Calculated properties

According to r2SCAN, LiNaB2C2 [Pbam] has a volume per atom of 8.8 Å³ per atom.
According to AMSET (on HSE06's bands), Ce2Rb2S5 [Cmce] has an electron drift mobility in the photodiode of 0.5 cm2/V·s and a photodiode hole mobility μh of 12.0 cm2/V·s.
According to r2SCAN, PtRu4Re3 [P-6m2] has a total magnetic moment per atom of 0.00 μ_B/atom.
At the r2SCAN+rVV10 level, Mo3In2ZnN6 [R3m] shows a total magnetic moment per atom of 0.00 μ_B/atom.
According to r2SCAN+D4 with the gap of HSE06, with independent particles, Li2Ag4Te3 [P21/c] has an optical constant k of the film at 248 nm of 2.11 and a n (film, λ = 248 nm) of 2.14.
At the r2SCAN level, Bi8BaO [P-3m1] shows a modulus of elasticity in shear of 13 GPa and a Young's modulus of 33 GPa.
According to r2SCAN+rVV10, ordered FeSe1.5S0.5 [Pm] has a modulus of elasticity in shear of 110 GPa and a Young's modulus of 260 GPa.
At the r2SCAN+D4 level, AuGeTe3 [R3m] shows a total magnetic moment per atom of 0.00 μ_B/atom.
According to r2SCAN+rVV10, the (112) surface of Cu2SrGe2 [I4/mmm] has a work function φ of 4.03 eV.
According to a fit to the RPA's screening (on r2SCAN's bands), HfMg4N4 [P-1] has a screening parameter of 1.32 Å⁻¹.
According to r2SCAN+rVV10, Be2Y2BaAs4 [R-3m] has a bulk modulus of 68 GPa.
According to r2SCAN, Al3La4 [P6/mmm] has a lowest Drude plasma frequency in any crystal direction of 3.11 eV, a ħω_p (largest principal component) of 3.12 eV, a square root of the Fermi-surface average of v_F² of 3.33 10⁵ m/s, a ρλ product of 18.7 10⁻¹⁶ Ω m², a best-axis ρλ product of 17.2 10⁻¹⁶ Ω m² and a product of bulk resistivity and mean free path along the least favourable axis of 19.6 10⁻¹⁶ Ω m².
At the r2SCAN+DMFT at 600 K with a fixed double counting level, B2 CoGa [Pm-3m] (double counting: fixed, kelvin: 600, wavelength: 555) shows an energy gap of the paramagnetic phase in the DMFT optical-response calculation of 0.0 eV, a DMFT reflectance at 555 nm of 40 %, an optical absorption coefficient α at λ = 555 nm (DMFT) of 48.2 per μm, a ∫σ_DMFT(ω)dω/∫σ_band(ω)dω for ħω below 0.5 eV of 84 %, a DMFT-calculated solar-weighted absorptance of the optically smooth metal of 49 % and a DMFT luminous transmittance of a 10 nm thick metallic film of 39 %.
According to a learned potential, ScZr4Os5 [R-3m] (pair: Sc Zr) has a lowest two-atom swap energy from a machine-learned potential (MLIP-relaxed cells, no DFT relaxation) of 0.00 eV and a machine-learned potential energy difference, lowest competing ordering minus the given structure, in cells relaxed by that potential and not by DFT (smallest cells, or any size if clearly below that structure) of -1 meV atom⁻¹.
At the anisotropic Eliashberg theory in PBEsol, with spin-orbit coupling level, Mo7TaHf4 [R-3m] shows a superconducting critical temperature from the anisotropic Eliashberg equations with spin-orbit interaction of 0.0 K.
According to r2SCAN, Ir5CsS8 [C2/m] has a bulk modulus of 87 GPa.
According to AMSET without the carriers' screening of phonons (r2SCAN's bands fitted to HSE06's, with spin-orbit coupling), La2YAlTe6 [Cmc21] (temperature: 900, bands: hse06, carriers: holes, doping: 19) has a p-type Seebeck coefficient S (10¹⁹ cm⁻³, 900 K, AMSET) of 462 uV/K, an AMSET-calculated p-type power factor maximized over carrier concentration at 900 K of 5.1 μW/(cm K²), a maximum p-type power factor along the best axis at 900 K from AMSET of 7.3 μW/(cm K²), a best-to-worst-axis S²σ ratio at 900 K from AMSET, at the hole concentration that maximises the best-axis S²σ of 2.6 and a ZT_max (p-type, T = 900 K, κph assumed) of 0.41.
At the r2SCAN level, the (110) surface of Al4Ir3Os [Im-3m] shows a surface energy of 2.52 J m⁻².
At the PBEsol level, Cs5V2Se6 [C2/m] (remark: the magnetic order is undecided) shows a total magnetic moment per atom of 0.08 μ_B/atom.
At the r2SCAN+rVV10 level, SiOF6 [Cm] shows a bulk modulus of 10 GPa.
According to r2SCAN+rVV10, Sn2Tl2TeS4 [C2/c] has a volume per atom of 27.7 Å³ per atom.
At the PBEsol level, Ti3B2C2 [R-3m] shows a modulus of elasticity in shear of 226 GPa and a Young's modulus of 527 GPa.
At the r2SCAN with the gap of HSE06, with independent particles level, TiZr2N4 [Pnma] shows an optical constant k of the film at 248 nm of 1.52 and a n (film, λ = 248 nm) of 2.97.
According to r2SCAN, L10 PtCo has a max. atomic moment of 2.20 μ_B, a μ_0M_s of 1.07 T, a modulus of the electron spin polarization P(EF) of 59 % and an energy change from FM to the most stable non-FM ordering of 25 meV per magnetic atom. In experiments on it, the ordered moment is 1.7 μB (for Co, on a powder) and the net moment is 1.2 μB/atom.